DFT results

With SevenNet-l3i5 (machine-learned potential), we obtain for Ti6CN5 [P2/m] a shear modulus (Hill average) of 150.7 GPa, a Young's modulus (Hill average) of 384.3 GPa and a Poisson's ratio (Hill average) of 0.275.
Calculations on the (001) surface plane of ordered NiGe0.5Si0.5 [P21, no. 4] (9.1 Å film) with DFT-PBE (remark: doubtful: it includes the strain energy of another functional's geometry) yield a surface energy of 0.54 J/m2.
With DFT (LDA), we obtain for the (110) surface plane of face-centered cubic Co (3.7 Å film) a density of states within about 0.2 eV of the Fermi level of 1.597 states/eV per atom, a spin polarisation near the Fermi level of -80.31 % and a largest spin moment on one atom of 1.839 μB.
With DFT-r2SCAN, we obtain for the (101) surface plane of Bi2O2Se [I4/mmm, no. 139] (3.7 Å film) an electron affinity of 3.27 eV.
With WC, we obtain for the (110) surface plane of zincblende Si0.5Ge0.5 (15.9 Å film, hydrogen-capped) a calculated band gap of 0.90 eV. Experimentally, Si0.5Ge0.5 (alloy, amorphous) has an optical gap of 1.43 eV (film, hydrogenated a-Si,Ge:H, about 50 at.% Ge, magnetron sputtered, Tauc plot).
Calculations on an isolated sheet of Sn3S2Se4 [Cm, no. 8] (1 layer) with DFT-PBEsol yield a hole mass (harmonic mean over directions) of 0.412 m_e.
With DFT-PBE, we obtain for LiAuS (lithium gold sulfide) [Fddd, no. 70] a lattice constant a of 9.022 Å, a lattice constant b of 9.148 Å and a lattice constant c of 11.32 Å. As measured, LiAuS (Fddd) has a = 8.925, b = 8.969, c = 11.206 Å (153 K, diffraction, on the paper's own axes).
Calculations on the (11-20) surface of Cd2HgS2Te [P3m1] (8.6 Å film) with PW91 (remark: doubtful: it includes the strain energy of another functional's geometry) yield a surface energy of 0.17 J/m2.
Calculations on the (100) surface plane of t-HfO2 (9.0 Å film) with vdW-DF-cx (remark: doubtful: it includes the strain energy of another functional's geometry) yield a surface energy of 1.91 J/m2.
Calculations on a manganese dopant on a lithium site (Mn_Li) (next to 8 Li) in intermetallic Li3In [Fm-3m, no. 225] (1 in 24) with DFT-PBEsol yield a density of states within about 0.4 eV of the Fermi level of 0.398 states/eV per atom, a spin polarisation near the Fermi level of -5.48 %, a net spin moment of the cell of 3.331 μB and a largest spin moment on one atom of 3.652 μB.
With DFT-r2SCAN, we obtain for Nb2Zr4CN5 [P2/m, no. 10] (close pair) a density of states within about 0.4 eV of the Fermi level of 0.331 states/eV per atom.
With GW (G₀W₀@PBEsol), we obtain for Pb2SeSO6 [Pm] a calculated band gap of 4.26 eV.